First-principles data

- In4PAs3 in I-42m: MACE-MPA-0 (machine-learned potential) elastic stiffness coefficient c44 33.35 GPa, Poisson's ratio νH in the Hill approximation 0.324, hardness (Vickers, empirical estimate) 3.468 GPa, longitudinal acoustic velocity (polycrystalline average) 4.136 km s⁻¹, transverse sound velocity vt of the polycrystalline aggregate 2.112 km s⁻¹, elastic Debye temperature θD 229.8 K
- fcc titanium: DFT-PBE elastic stiffness coefficient c44 58.79 GPa
- 2H-aluminum nitride: MACE-MPA-0 (machine-learned potential) elastic stiffness coefficient c44 101.4 GPa; vs experiment: C44 = 124.6 GPa (single crystal, 300 K)
- Cd₂Zn₅S₆Se in R3m: Stillinger-Weber (force field) elastic stiffness coefficient c44 27.94 GPa
- Cd₄Hg₂SSe₅ in P3m1: Stillinger-Weber (force field) elastic stiffness coefficient c44 25.12 GPa, Poisson's ratio νH in the Hill approximation 0.284, longitudinal acoustic velocity (polycrystalline average) 3.771 km s⁻¹, transverse sound velocity vt of the polycrystalline aggregate 2.071 km s⁻¹, elastic Debye temperature θD 228.3 K
- In₃Ga₂AsN₆ in P3m1: GFN1-xTB (tight binding) elastic stiffness coefficient c44 25.67 GPa
- LuCu₂Li in Fm3̄m: vdW-DF-cx elastic stiffness coefficient c44 15.46 GPa, Poisson's ratio νH in the Hill approximation 0.419, longitudinal acoustic velocity (polycrystalline average) 3.473 km s⁻¹, transverse sound velocity vt of the polycrystalline aggregate 1.299 km s⁻¹, elastic Debye temperature θD 173.4 K
- Sc₂BiAlO₆ in R3: MACE-MPA-0 (machine-learned potential) elastic stiffness coefficient c44 70.56 GPa, Poisson's ratio νH in the Hill approximation 0.285, longitudinal acoustic velocity (polycrystalline average) 6.389 km s⁻¹, transverse sound velocity vt of the polycrystalline aggregate 3.502 km s⁻¹, elastic Debye temperature θD 508.9 K
- Li₅GaN₂Te in P4/mmm: PET-OMat-S (machine-learned potential) elastic stiffness coefficient c44 13.52 GPa
- CaCd₂Sb₂ in P3̄m1: DFT-PBE elastic stiffness coefficient c44 15.34 GPa, Poisson's ratio νH in the Hill approximation 0.290, longitudinal acoustic velocity (polycrystalline average) 3.369 km s⁻¹, transverse sound velocity vt of the polycrystalline aggregate 1.831 km s⁻¹, elastic Debye temperature θD 196.7 K
- B2 nickel monoaluminide: PW91 elastic stiffness coefficient c44 114.9 GPa, Drude plasma energy ħω_p averaged over directions 7.175 eV, ρ × λ (directional average) 7.365 10⁻¹⁶ Ω m², Poisson's ratio νH in the Hill approximation 0.307, longitudinal acoustic velocity (polycrystalline average) 6.574 km s⁻¹, transverse sound velocity vt of the polycrystalline aggregate 3.468 km s⁻¹; vs experiment: C44 = 112 GPa (B2, single crystal, 298 K), Poisson's ratio = 0.318 (ultrasonic pulse-echo)
- Ag9InSnBi in P3m1: PET-MAD-S 1.6 (machine-learned potential) elastic stiffness coefficient c44 14.96 GPa
- Cs₂Sn₂BrCl₅ in I4/mmm: SevenNet-0 (machine-learned potential) elastic stiffness coefficient c44 3.41 GPa, Poisson's ratio νH in the Hill approximation 0.352, longitudinal acoustic velocity (polycrystalline average) 2.926 km s⁻¹, transverse sound velocity vt of the polycrystalline aggregate 1.397 km s⁻¹, elastic Debye temperature θD 140.8 K
- Cd₂ZnI₆ in P3̄m1: PET-OMAD-S+D3(BJ) (machine-learned potential) elastic stiffness coefficient c44 9.58 GPa, Poisson's ratio νH in the Hill approximation 0.274
- Mg₂CdZn₃O₆ in P3m1: MACE-MPA-0 (machine-learned potential) elastic stiffness coefficient c44 28.37 GPa
- TaCu in R3̄m: PET-OMAD-S (machine-learned potential) elastic stiffness coefficient c44 66.39 GPa, Poisson's ratio νH in the Hill approximation 0.406, longitudinal acoustic velocity (polycrystalline average) 4.143 km s⁻¹, transverse sound velocity vt of the polycrystalline aggregate 1.647 km s⁻¹, elastic Debye temperature θD 225.2 K